According to PBEsol, TiTaC2 in P4/mmm has a C13 of 111.2 GPa, a C33 of 718.6 GPa, a C44 of 196.1 GPa, a VRH Poisson's ratio of 0.203, a polycrystalline P-wave velocity of 7.829 km s⁻¹ and a vt (polycrystal) of 4.780 km s⁻¹.

At the PBE level, delta-tungsten mononitride in P-6m2 shows a C13 of 260.9 GPa, a C33 of 691.5 GPa, a C44 of 108.0 GPa, a VRH Poisson's ratio of 0.312, a polycrystalline P-wave velocity of 6.116 km s⁻¹ and a vt (polycrystal) of 3.197 km s⁻¹.

According to PBEsol, RbInSe2 (rubidium indium diselenide) in R-3m has a C13 of 23.50 GPa, a C33 of 67.94 GPa, a C44 of 20.40 GPa, a VRH Poisson's ratio of 0.289, a polycrystalline P-wave velocity of 3.506 km s⁻¹ and a vt (polycrystal) of 1.910 km s⁻¹.

At the PBEsol level, HfSiC2 in P3m1 shows a C13 of 133.3 GPa, a C33 of 237.8 GPa, a C44 of 45.25 GPa, a VRH Poisson's ratio of 0.338, a polycrystalline P-wave velocity of 5.886 km s⁻¹ and a vt (polycrystal) of 2.910 km s⁻¹.

According to PBEsol, Ga2AlN3 in I-4m2 has a C13 of 151.0 GPa, a C33 of 271.9 GPa, a C44 of 158.3 GPa, a VRH Poisson's ratio of 0.261, an empirical-model Hv of 16.51 GPa and a polycrystalline P-wave velocity of 8.060 km s⁻¹.

At the PBEsol level, ZrWSi in P3m1 shows a C13 of 141.8 GPa, a C33 of 247.2 GPa, a C44 of 78.27 GPa, a Drude ħω_p (rms average over x, y and z) of 4.075 eV, an in-plane Drude plasma frequency of 4.427 eV and a c-axis unscreened plasma energy of 3.259 eV.

At the PBEsol level, TaNbC2 in P-6m2 shows a C13 of 151.8 GPa, a C33 of 740.3 GPa, a C44 of 64.94 GPa, a Drude ħω_p (rms average over x, y and z) of 5.397 eV, an in-plane Drude plasma frequency of 5.744 eV and a c-axis unscreened plasma energy of 4.624 eV.

According to PBEsol, IrCu2 in I4/mmm has a C13 of 195.2 GPa, a C33 of 234.1 GPa, a C44 of 121.8 GPa, a Drude ħω_p (rms average over x, y and z) of 6.545 eV, an in-plane Drude plasma frequency of 7.580 eV and a c-axis unscreened plasma energy of 3.686 eV.

According to PBEsol, MgZn2Se3 in I-4m2 has a C13 of 49.08 GPa, a C33 of 79.18 GPa, a C44 of 30.03 GPa, a VRH Poisson's ratio of 0.329, a polycrystalline P-wave velocity of 4.394 km s⁻¹ and a vt (polycrystal) of 2.217 km s⁻¹.

At the PBEsol+D3(BJ) level, CsSnAs in P63mc shows a C13 of 19.59 GPa, a C33 of 53.44 GPa, a C44 of 22.66 GPa, a VRH Poisson's ratio of 0.255, a polycrystalline P-wave velocity of 3.179 km s⁻¹ and a vt (polycrystal) of 1.823 km s⁻¹.

According to PBEsol, TiTaIr2 in P4/mmm has a C13 of 217.0 GPa, a C33 of 410.2 GPa, a C44 of 118.1 GPa, a Drude ħω_p (rms average over x, y and z) of 5.323 eV, an in-plane Drude plasma frequency of 5.822 eV and a c-axis unscreened plasma energy of 4.150 eV.

At the PBEsol level, InGaB2N4 in I-4 shows a C13 of 187.7 GPa, a C33 of 301.4 GPa, a C44 of 201.8 GPa, a VRH Poisson's ratio of 0.247, a polycrystalline P-wave velocity of 8.555 km s⁻¹ and a vt (polycrystal) of 4.960 km s⁻¹.

According to PBEsol, TaRhAl2 in P4/mmm has a C13 of 140.8 GPa, a C33 of 237.6 GPa, a C44 of 115.6 GPa, a Drude ħω_p (rms average over x, y and z) of 5.259 eV, an in-plane Drude plasma frequency of 5.741 eV and a c-axis unscreened plasma energy of 4.130 eV.

At the PBE level, RhIrAl2 in P4/mmm shows a C13 of 168.5 GPa, a C33 of 299.8 GPa, a C44 of 117.9 GPa, a VRH Poisson's ratio of 0.304, a polycrystalline P-wave velocity of 5.654 km s⁻¹ and a vt (polycrystal) of 2.998 km s⁻¹.

At the PBE level, ScInN2 in P-4m2 shows a C13 of 110.9 GPa, a C33 of 158.5 GPa, a C44 of 61.56 GPa, a VRH Poisson's ratio of 0.345, a polycrystalline P-wave velocity of 6.116 km s⁻¹ and a vt (polycrystal) of 2.976 km s⁻¹.

At the PBEsol level, Ti2Pt2GeSi in P-4m2 shows a C13 of 143.6 GPa, a C33 of 235.0 GPa, a C44 of 90.97 GPa, a VRH Poisson's ratio of 0.325, a polycrystalline P-wave velocity of 5.272 km s⁻¹ and a vt (polycrystal) of 2.686 km s⁻¹.

Experimentally, Os (P63/mmc) at ambient pressure has a C13 of 217.8 GPa (single crystal, 300 K), a C33 of 819.9 GPa (single crystal, 300 K), a C44 of 259.2 GPa (single crystal, 300 K) and a longitudinal speed of sound of 5750 m/s, or 5.75 km/s (polycrystal, 293 K). Experimentally, Os (hcp, P63/mmc) at ambient pressure has a Poisson's ratio of 0.25 and a transverse speed of sound of 3340 m/s. According to PBEsol, hexagonal close-packed osmium (at 3 GPa) has a C13 of 245.8 GPa, a C33 of 916.5 GPa, a C44 of 282.3 GPa, a VRH Poisson's ratio of 0.235, a polycrystalline P-wave velocity of 6.039 km s⁻¹ and a vt (polycrystal) of 3.556 km s⁻¹.

At the PBEsol level, Ti2Cd in I4/mmm shows a C13 of 77.45 GPa, a C33 of 144.1 GPa, a C44 of 72.01 GPa, a VRH Poisson's ratio of 0.340, a polycrystalline P-wave velocity of 4.841 km s⁻¹ and a vt (polycrystal) of 2.384 km s⁻¹.

According to PBE, RuCoAl2 in P4/mmm has a C13 of 134.0 GPa, a C33 of 315.3 GPa, a C44 of 124.5 GPa, a VRH Poisson's ratio of 0.258, a polycrystalline P-wave velocity of 6.900 km s⁻¹ and a vt (polycrystal) of 3.938 km s⁻¹.

According to PBEsol, SrWS4 in I41/a has a C13 of 28.83 GPa, a C33 of 48.81 GPa, a C44 of 12.84 GPa, a VRH Poisson's ratio of 0.363, a polycrystalline P-wave velocity of 3.491 km s⁻¹ and a vt (polycrystal) of 1.620 km s⁻¹.

At the PBEsol level, Al2PAs in P-4m2 (+1% biaxial strain in the (001) plane) shows a C13 of 57.91 GPa, a C33 of 109.5 GPa, a C44 of 55.45 GPa, an E_strain of 1.531 meV atom⁻¹, a mean biaxial stress (tension positive) of 1.135 GPa and a VRH Poisson's ratio of 0.264.

Experiment gives Ru (P63/mmc) at ambient pressure a C13 of 168 GPa and a longitudinal speed of sound of 6.75 km/s (single crystal). Experiment gives Ru (hcp, P63/mmc) at ambient pressure a C33 of 624.2 GPa, a C44 of 181 GPa (300 K), a Poisson's ratio of 0.25 (298 K, annealed) and a transverse speed of sound of 3740 m/s, or 3.74 km/s. At the PBEsol level, hcp Ru in P63/mmc (at 4.5 GPa) shows a C13 of 207.2 GPa, a C33 of 739.0 GPa, a C44 of 214.5 GPa, a VRH Poisson's ratio of 0.249, a polycrystalline P-wave velocity of 7.237 km s⁻¹ and a vt (polycrystal) of 4.185 km s⁻¹.

At the PBEsol level, YPS4 (yttrium thiophosphate) in I-4 shows a C13 of 20.15 GPa, a C33 of 36.31 GPa, a C44 of 17.93 GPa, a VRH Poisson's ratio of 0.264, a polycrystalline P-wave velocity of 4.128 km s⁻¹ and a vt (polycrystal) of 2.338 km s⁻¹.

At the PBEsol level, MgBeSe2 in P3m1 shows a C13 of 36.09 GPa, a C33 of 130.0 GPa, a C44 of 16.47 GPa, a VRH Poisson's ratio of 0.325, a polycrystalline P-wave velocity of 4.886 km s⁻¹ and a vt (polycrystal) of 2.489 km s⁻¹.

At the PBEsol level, TiNb2Al in P4/mmm shows a C13 of 113.0 GPa, a C33 of 241.6 GPa, a C44 of 62.41 GPa, a Drude ħω_p (rms average over x, y and z) of 4.353 eV, an in-plane Drude plasma frequency of 4.361 eV and a c-axis unscreened plasma energy of 4.337 eV.

At the PBEsol level, NbHfCN in P4/mmm shows a C13 of 120.6 GPa, a C33 of 607.8 GPa, a C44 of 147.1 GPa, a Drude ħω_p (rms average over x, y and z) of 7.445 eV, an in-plane Drude plasma frequency of 7.457 eV and a c-axis unscreened plasma energy of 7.420 eV.

In the lab, Lu (P63/mmc) shows a C13 of 28.3 GPa (hcp, single crystal, 77.2 K), a C33 of 80.9 GPa (295 K, measured values compiled by Hearmon) and a C44 of 27.74 GPa (hcp, single crystal, 147.4 K). According to r2SCAN, Lu (lutetium) in P63/mmc has a C13 of 19.92 GPa, a C33 of 90.31 GPa, a C44 of 26.97 GPa, a Drude ħω_p (rms average over x, y and z) of 4.109 eV, an in-plane Drude plasma frequency of 3.423 eV and a c-axis unscreened plasma energy of 5.217 eV.

Measurements on Tl (P63/mmc) at ambient pressure find a C13 of 29 GPa (single crystal, 300 K), a C44 of 7.26 GPa (single crystal, 300 K), a Poisson's ratio of 0.45 (polycrystal, 295 K), a longitudinal speed of sound of 1630 m/s, or 1.63 km/s (293 K) and a transverse speed of sound of 480 m/s. Measurements on Tl (hexagonal, P63/mmc) at ambient pressure find a C33 of 52.8 GPa (single crystal, 298 K, adiabatic). At the PBEsol level, Tl (thallium) in P63/mmc (at 1 GPa) shows a C13 of 35.22 GPa, a C33 of 69.70 GPa, a C44 of 10.57 GPa, a VRH Poisson's ratio of 0.423, a polycrystalline P-wave velocity of 2.052 km s⁻¹ and a vt (polycrystal) of 0.750 km s⁻¹.

According to PBEsol, HfTiN2 in P-6m2 has a C13 of 126.0 GPa, a C33 of 610.8 GPa, a C44 of 109.8 GPa, a Drude ħω_p (rms average over x, y and z) of 4.345 eV, an in-plane Drude plasma frequency of 3.398 eV and a c-axis unscreened plasma energy of 5.791 eV.

According to PBEsol, NiCu2Hg in P4/mmm has a C13 of 128.5 GPa, a C33 of 204.7 GPa, a C44 of 75.62 GPa, a VRH Poisson's ratio of 0.335, a polycrystalline P-wave velocity of 4.394 km s⁻¹ and a vt (polycrystal) of 2.189 km s⁻¹.

At the PBE level, BeHgZnTe3 in P3m1 shows a C13 of 26.54 GPa, a C33 of 91.01 GPa, a C44 of 18.44 GPa, a VRH Poisson's ratio of 0.295, a polycrystalline P-wave velocity of 3.368 km s⁻¹ and a vt (polycrystal) of 1.817 km s⁻¹.

According to PBEsol, TaSiN2 in P3m1 has a C13 of 170.3 GPa, a C33 of 439.3 GPa, a C44 of 122.8 GPa, a Drude ħω_p (rms average over x, y and z) of 3.147 eV, an in-plane Drude plasma frequency of 3.705 eV and a c-axis unscreened plasma energy of 1.503 eV.